Simulation summary

With rMS-RPBEl, we obtain for MgZnIn in F-43m a density of states within about 0.4 eV of the Fermi energy of 0.349 states/eV per atom.
Calculations on SrMgAl₄ in P6/mmm (+2% [11-20] uniaxial strain) with mBEEF yield a density of states within about 0.2 eV of the Fermi energy of 0.414 states/eV per atom.
Calculations on Mg₂Zn₃Al in R-3m (ε_biax = +1.6% in the (0001) plane) with AM05 yield a density of states within about 0.2 eV of the Fermi energy of 0.336 states/eV per atom.
Calculations on Si3GeSn2 in P3m1 (-2.25% biaxial strain in the (0001) plane) with HSE06 hybrid DFT yield a lattice parameter along the a axis of 4.045 Å, a unit cell dimension c of 10.26 Å, a mass density of 4.505 g/cm³, a mean nearest-neighbor separation of 2.452 Å, a distance from germanium to the closest atom in its first coordination shell of 2.456 Å and a longest Ge bond length in the first coordination shell of 2.649 Å.
With r2SCAN meta-GGA, we obtain for MnAu₂ in I4/mmm (in the TiAu₂ lattice) a total magnetic moment per atom of 1.4 μB per atom. Experimentally, unstrained MnAu2 (tetragonal, I4/mmm) has a saturation moment per atom of 1.16 μB (in a saturating field, field-induced ferromagnetic state, extrapolated to infinite field and 0 K, magnetization).
Calculations on cubic ZrO2 in Fm-3m with vdW-DF3-opt2 yield a cell volume per atom of 11 Å3/atom. Experiment gives it a volume of 11.34 Å³/atom (diffraction).
Calculations on K₂Mg₂PAs in P4mm with r2SCAN meta-GGA (remark: doubtful) yield a reciprocal of the direction-averaged inverse hole effective mass of 0.726 m₀.
With HSE06+D3, we obtain for SiSSe in Ima2 (at 2 GPa) a cell volume per atom of 24 Å3/atom.